First-principles data

| Crystal | Symmetry | Functional | Volume [Å³/atom] | measured |
|---|---|---|---|---|
| GaAs | C2/m | PET-OMAD-S (machine-learned potential) | 23.0 | GaAs (F-43m): volume = 22.59 Å³/atom (diffraction) |
| SnP3 | Pmm2 | PBEsol+D3(BJ) | 17.9 | SnP3 (R-3m): volume = 20.65 Å³/atom (diffraction) |
| rhombohedral CsGeI3 | - | DFT (r2SCAN) | 44.1 | volume = 42.79 Å³/atom (293 K, diffraction) |
| Pd3InCu2 | P-3m1 | HSEsol+SOC | 14.7 | - |